Experimentally, Br1 Te2 Tl5 (I4/mcm) has a formation enthalpy of -343.9 kJ/mol (298 K, EMF measurements).
Task: estimate the r²SCAN result for Br1 Te2 Tl5 (space group I4/mcm, no. 140).
Answer: formation energy from the elements -0.5 eV/atom

Experimentally, Au1 Cl1 (I41/amd) has a formation enthalpy of -0.18 eV/atom (298 K, thermochemical tables).
Task: estimate the r²SCAN+rVV10 result for Au1 Cl1 (space group Cmme, no. 67).
Answer: formation energy from the elements -0.3 eV/atom

Task: estimate the r²SCAN+rVV10 result for LaCl9 (space group P3).
Answer: magnetic moment 0.0 μB/atom

Q: What does r²SCAN give for ordered Fe$_3$Sn$_{0.5}$Ge$_{0.5}$ (space group P4/mmm, no. 123)?
A: The spin polarisation P of the electric current is 80 %, the minimum plasma frequency over all directions is 4.95 eV, the maximum plasma frequency over all directions is 5.37 eV, the ρλ is 12.5 10⁻¹⁶ Ω m², the best-axis ρλ product is 11.7 10⁻¹⁶ Ω m² and the ρλ along the worst axis is 14.5 10⁻¹⁶ Ω m².

Task: estimate the HSE06 result for double perovskite Rb$_2$NaInF$_6$ (remark: without LO-TO splitting).
Answer: highest phonon wavenumber at q = 0 (without LO–TO splitting) 507 cm⁻¹

Q: What does r²SCAN, an upper bound give for CsAcGeSe4 (space group P21)?
A: The energy barrier for polarization reversal is 2.8 meV per atom.

Q: What does r²SCAN, averaged at 300 K give for Ac1 I1 S1 (space group P4/nmm, no. 129)?
A: The ⟨m$_h$*⟩ is 1.12 mₑ.

Q: What does r²SCAN give for Cs4HgP2 (space group R-3m)?
A: The formation energy from the elements is -0.5 eV/atom.